DFT-PBE run on manganese bismuth telluride (Bi₂MnTe₄) in R3̄m (remark: the highest polar mode's) finished: transverse optical phonon frequency at the Γ point = 145 1/cm
LAK run on cubic perovskite potassium manganese fluoride in Pm3̄m finished: bulk modulus K = 73 GPa; vs experimental value: bulk modulus 64 GPa (cubic perovskite, 298 K, Murnaghan equation of state fit, X-ray diffraction under pressure)
G0W0 and the Bethe-Salpeter equation, for the lowest exciton, which may be dark or indirect run on δ-CsPbI3 in Pnma, on the r2SCAN+rVV10 structure finished: theoretical optical bandgap (Eg^opt) = 3.58 eV
vdW-DF3-opt2 run on lillianite Pb₃Bi₂S₆ finished: E_f = -0.51 eV/atom
DFT (r2SCAN) run on cubic strontium chloride (remark: of the electrons alone, at long wavelengths) finished: refraction index = 1.66, optical anisotropy Δn = 0.000; vs experimental value: refractive index 1.65 (at 589 nm)
hybrid DFT (HSE06) run on lead hexaferrite (PbFe₁₂O₁₉) in P6₃/mmc finished: net magnetization = 0.62 μB/atom; vs experimental value: saturation moment per atom 0.581 μB (M-type hexagonal ferrite (magnetoplumbite), 0 K)
CAM-B3LYP run on lanthanum lutetium selenide (La₃LuSe₆) in Pnnm, lattice parameters and atomic positions from r2SCAN+rVV10 finished: theoretical energy gap = 3.66 eV; vs experimental value: band gap 1.26 eV (powder, diffuse reflectance)
B3LYP run on 1T-zirconium disulfide (remark: it relaxed far from the starting structure) finished: theoretical Eg^dir = 2.97 eV